- monoclinic Mn2Sb3O10 [C2/m]: HSE06 computed E_gap 0.75 eV
- tetragonal CuB2AsS2 [I-4m2]: HSE06 computed E_gap 1.05 eV
- tetragonal EuBeSbH [P4/nmm]: PBE computed E_gap 0.00 eV
- FeSbO4 [Pmn21]: r2SCAN+U computed E_gap 0.76 eV
- cubic RhPSe [P213]: HSE06 computed E_gap 1.86 eV
- monoclinic mercuric chromate (HgCrO4) [P21/c]: HSE06 computed E_gap 2.77 eV
- orthorhombic LaGd2Au2 [Pbam]: r2SCAN computed E_gap 0.00 eV
- tetragonal Hf6CoIn [P4/mmm]: r2SCAN computed E_gap 0.00 eV
- tetragonal CsNiF4 [P4/n]: r2SCAN+U computed E_gap 1.48 eV
- hexagonal WTeS [P63mc]: r2SCAN+D4 computed E_gap 0.76 eV
- cubic Th3TlN [Pm-3m]: r2SCAN computed E_gap 0.00 eV
- orthorhombic K3Cu2O4 [Cmcm]: HSE06 computed E_gap 2.21 eV
- monoclinic LuBiSe3 [P21/m]: HSE06 computed E_gap 1.73 eV
- KVB2O6 [Cm]: HSE06 computed E_gap 4.02 eV
- orthorhombic RhNbO4 [Cmm2]: HSE06 computed E_gap 1.98 eV
- orthorhombic SrCaFe2O6 [Imm2]: r2SCAN+U computed E_gap 0.00 eV
- rhombohedral cesium hexafluorophosphate (CsPF6) [R-3]: r2SCAN+rVV10 computed E_gap 8.68 eV
- tetragonal SrCa4As2Te [I4/mcm]: PBE computed E_gap 0.00 eV
- cubic barium ytterbium niobate (Ba2YbNbO6) [Fm-3m]: HSE06 computed E_gap 4.51 eV
- alabandite (manganese sulfide): PBE computed E_gap 0.71 eV
- cubic ZnMn2Te4 [Fd-3m]: r2SCAN computed E_gap 0.00 eV
- tetragonal rubidium hydrogen selenide (RbHSe) [P4/nmm]: r2SCAN computed E_gap 2.63 eV
- orthorhombic KF3 [Pnma]: r2SCAN+rVV10 computed E_gap 2.80 eV
- HgCl2 [Pnma]: HSE06 computed E_gap 4.11 eV; vs expt.: optical gap 4.45 eV (300 K, optical absorption edge)